We ran HSE06@PBE on NaH2AlCO5 (Imma) and found that its computed max. energy gap near EF is 7.119 eV and its computed gap between the highest occupied and lowest unoccupied levels is 7.119 eV. When the point defect H_{C} (site 1 of 3) in SiC₇ (P4̄2m) (under +0.8% of biaxial strain in the (001) plane, 1 in 28) is calculated with DFT (LDA), the computed max. energy gap near EF is 1.548 eV and the computed gap between the highest occupied and lowest unoccupied levels is 0.000 eV. When the point defect Ga_{Al}⁰ in GaAlO₃ (R3c) (40-atom cell) is calculated with DFT-PBE, the computed max. energy gap near EF is 4.003 eV and the computed gap between the highest occupied and lowest unoccupied levels is 4.003 eV. As measured, GaAlO3 (alloy, R-3c) has a band gap of 6.45 eV (film, XPS energy-loss onset). We ran DFT-PBE on a neutral In-on-Al antisite in InGaAl2N4 (P-42m) (32-atom cell) and found that its computed max. energy gap near EF is 1.565 eV and its computed gap between the highest occupied and lowest unoccupied levels is 1.565 eV.